Simulation summary

compound; space group; case; theory; result; observed
GaRhY; Pnma; -; DFT (r2SCAN); γ (most stable face and termination) 1.27 J m-2; -
(110)-oriented zinc-blende gallium phosphide surface; -; -; DFT (r2SCAN); surface formation energy 0.9 J m-2; surface energy = 0.94 J/m² ((110) face, fracture energy, fracture experiments)
NaFeN; P63mc; -; hybrid DFT (HSE06); calculated lowest direct bandgap 2.78 eV; -
ZrHfSeS5; Pm; -; DFT (r2SCAN); calculated lowest direct bandgap 1.42 eV; -
Sr3IrO6; P21/c; -; DFT (r2SCAN); calculated energy band gap 0.8 eV; -
magnesium hafnate (MgHfO3); R3c; -; r²SCAN+rVV10; average volume per atom 11 Å3/atom; -
cesium uranate (Cs2UO4); I4/mmm; -; DFT (r2SCAN); average volume per atom 21 Å3/atom; -
Ga4SnSb2Se; I-42m; Cr on Ga's site; the study of a defect (r²SCAN+rVV10, against HSE06's band edges); mid-gap defect formation energy in the most favourable chemical-potential limit 1.69 eV; -
Ca16LaMo15O48; P1; -; r²SCAN+U; "density 5.07 g/cc; formation energy ΔEcp relative to the most competing phases 24 meV per atom"; -
manganese phosphorus triselenide (MnPSe3); R-3; -; r²SCAN+rVV10; "largest atomic magnetic moment 4.38 μ_B; magnetic polarization J 0.00 T; energetic preference for ferromagnetism over the lowest-lying alternative ordering -45 meV per magnetic atom"; ordered moment = 3.6 μB (for Mn, 1.5 K, neutron powder diffraction)
PdBaS2; Cmcm; -; r²SCAN+rVV10; formation energy per atom -1.4 eV atom⁻¹; -
Sc2MoO6; P321; -; the study of doping limits (r²SCAN, against HSE06's band edges); "lowest Fermi level attainable by p-type doping, referenced to the VBM 2.35 eV; E_CBM − E_pin for n-type doping 0.05 eV"; -